Calculated properties

Task: estimate the DFT-LDA result for a (100) slab of vanadium boride V3B4 (space group Immm) (4.4 Å film).
Answer: electronic DOS in a window of about ±0.2 eV centered on the Fermi energy 0.578 states/eV per atom

Q: What does DFT (PBEsol) give for a (110) slab of delta′-dititanium nitride (4.4 Å film)?
A: The average nearest-neighbor distance ⟨dNN⟩ is 1.955 angstrom, the film thickness (nucleus to nucleus) is 2.831 angstrom and the minimum atomic pair distance r_min is 1.918 angstrom.

Q: What does DFT (PBE) give for a neutral Hf-on-Ti antisite in a sheet of Hf2TiS6 (36-atom cell)?
A: The calculated widest band gap in the vicinity of the Fermi level is 0.759 eV and the calculated E_gap (HOMO-LUMO) is 0.759 eV.

When InSb0.5As0.5 (alloy, zinc blende, F-43m) is measured, the band gap is 0.11 eV (film, 5 K, magneto-infrared transmission).
Task: estimate the DFT (PBE) result for a (11-20) slab of CuPt-ordered InSb0.5As0.5 (space group R3m) (4.5 Å film).
Answer: calculated lowest direct band-gap energy E_dir 1.491 eV

Task: estimate the PW91 result for the (110) surface of B2 ScAg (space group Pm-3m) (4.8 Å film) (remark: doubtful: it includes the strain energy of another functional's geometry).
Answer: γ_surf 1.11 J/m2

Q: What does MACE-MPA-0 (machine-learned potential) give for Ti2GeO6 (space group C222) (remark: doubtful: the cell and its end members may not have kept one structure)?
A: The alloy formation enthalpy from the P6222 parent compounds TiO2 and GeO2 is -23.03 meV atom⁻¹.

Q: What does DFT (PBE) give for a (010) slab of NiCoGeSi (space group Pmn21) (5.3 Å film)?
A: The work function is 4.71 eV.

Task: estimate the DFT (PBE) result for the neutral Nb vacancy (6-fold site) in Nb2Ta4CN5 (space group Pm) (24-atom cell, from the pure elements).
Answer: defect formation energy 5.93 eV

Q: What does DFT (PBEsol) give for ordered Al1.5In4.5S7 (space group Pm)?
A: The ρ_calc is 4.656 g/cm³, the average nearest-neighbor distance ⟨dNN⟩ is 2.501 angstrom, the a-axis lattice constant is 9.075 angstrom, the lattice parameter b is 3.705 angstrom, the unit-cell parameter c is 17.04 angstrom and the ∠(a, c) of the conventional cell is 103.3 degrees.

Q: What does DFT (PBE) give for ordered MgTe0.25Se0.75 (space group P-43m)?
A: The incompressibility is 42 GPa.

Task: estimate the MACE-MPA-0 (machine-learned potential) result for Al incorporated on the Zn sublattice (next to 3 S and 1 Se) in Zn2CdS2Se (space group P3m1) (1 in 8).
Answer: ΔE_sub 0.06 eV

Q: What does DFT (r2SCAN) give for N incorporated on the O sublattice (1-fold site) in CuPb2TeO6 (space group I4/m) (1 in 30)?
A: The total magnetization of the cell is 6 μB and the highest spin magnetic moment among all atomic sites is 0.692 μB.

Q: What does DFT (r2SCAN) give for the indium gallium antimonide In2GaSb3 (space group Cm)?
A: The a-axis lattice constant is 7.854 angstrom, the lattice parameter b is 13.61 angstrom and the unit-cell parameter c is 4.528 angstrom.

Task: estimate the hybrid DFT (HSE06) result for the (11-20) surface of Mg5S3Se2 (space group R3m) (4.1 Å film).
Answer: ionization potential 6.88 eV

Task: estimate the PW91 result for ordered ZnTe0.5Se0.5 (space group Pmc21).
Answer: volume 26.9 Å³/atom

Task: estimate the DFT (PBEsol) result for a (010) slab of zirconium diphosphide (space group Pnma) (5.2 Å film).
Answer: electronic DOS in a window of about ±0.2 eV centered on the Fermi energy 0.244 states/eV per atom

Q: What does vdW-DF2 give for a (001) slab of scheelite lutetium vanadate (5.5 Å film) (remark: doubtful: it includes the strain energy of another functional's geometry)?
A: The γ_surf is 0.70 J/m2.

Q: What does DFT (PBE) give for a (001) slab of PbCl2-type barium diiodide (21.7 Å film)?
A: The electron affinity (EA) is 2.29 eV.

Task: estimate the DFT (PBE) result for a (110) film of CoFe (about 10 Å thick).
Answer: work function 4.84 eV

Q: What does SevenNet-0 (machine-learned potential) give for O incorporated on the N sublattice (next to 6 Zr) in Zr2Hf2CN3 (space group R3m) (1 in 12)?
A: The ΔE_sub is -1.43 eV.

Q: What does PBE+D3(BJ) give for Pd2TiTe4Se2 (space group P3m1)?
A: The a-axis lattice constant is 3.848 angstrom and the unit-cell parameter c is 16.14 angstrom.

Task: estimate the DFT (PBEsol) result for titanium(II) selenide (space group Pnma) (remark: doubtful: the cells may differ in a second way, such as a distortion that only some of them made, so their differences needn't come from the stated change).
Answer: average nearest-neighbor distance ⟨dNN⟩ 2.513 angstrom and minimum atomic pair distance r_min 2.513 angstrom

Q: What does PBE+D3 give for a (11-20) slab of ordered CdS0.2Te0.8 (space group R3m) (9.0 Å film)?
A: The ionization potential is 5.30 eV.

Task: estimate the DFT (r2SCAN) result for Hg incorporated on the Al sublattice (site 1 of 2) in indium gallium aluminum antimonide InGa3Al2Sb6 (space group P3m1) (16.7% Hg).
Answer: a-axis lattice constant 4.382 angstrom, unit-cell parameter c 21.84 angstrom, mean dopant-site bond length (CN = 4) 2.785 angstrom and volume change per atom 0.503 %

Q: What does optB88-vdW give for a (001) slab of cubic zirconium monocarbide (18.8 Å film)?
A: The electronic DOS in a window of about ±0.2 eV centered on the Fermi energy is 0.137 states/eV per atom.

Q: What does DFT (PBEsol) give for a (11-20) slab of Al3NP2 (space group P3m1) (3.6 Å film)?
A: The average nearest-neighbor distance ⟨dNN⟩ is 2.071 angstrom, the film thickness (nucleus to nucleus) is 2.592 angstrom and the minimum atomic pair distance r_min is 1.804 angstrom.

Task: estimate the DFT (r2SCAN) result for a (10-10) thin film of magnesium telluride (about 7 Å thick, with Se for the outermost Te).
Answer: calculated bandgap energy 2.15 eV

Q: What does rev-vdW-DF2 give for a neutral Mo vacancy (site 2 of 3) in WMo3Te8 (space group Pmm2) (24-atom cell) (remark: doubtful)?
A: The total magnetization of the cell is 0.335 μB and the highest spin magnetic moment among all atomic sites is 0.064 μB.

Task: estimate the PBEsol+D3 result for the neutral Zn vacancy in zinc metasilicate (space group C2/m) (30-atom cell, from the pure elements) (remark: doubtful: it includes the strain energy of another functional's geometry).
Answer: defect formation energy 6.33 eV

Q: What does rev-vdW-DF2 give for a 2D sheet of B2CTe (space group P3m1) (2 layers)?
A: The average nearest-neighbor distance ⟨dNN⟩ is 1.801 angstrom, the geometric thickness (center to center of the outermost atoms) is 9.483 angstrom and the average spacing between neighboring layers is 6.319 angstrom.

Task: estimate the MACE-MPA-0+D3(BJ) (machine-learned potential) result for a (110) slab of ordered Mg0.6Zn0.4O (space group I4/mmm) (4.2 Å film).
Answer: γ_surf 1.09 J/m2

Q: What does LAK give for neutral antisite Al on the C sublattice in antiperovskite AlSc3C (space group Pm-3m) (40-atom cell)?
A: The electronic DOS in a window of about ±0.4 eV centered on the Fermi energy is 0.357 states/eV per atom.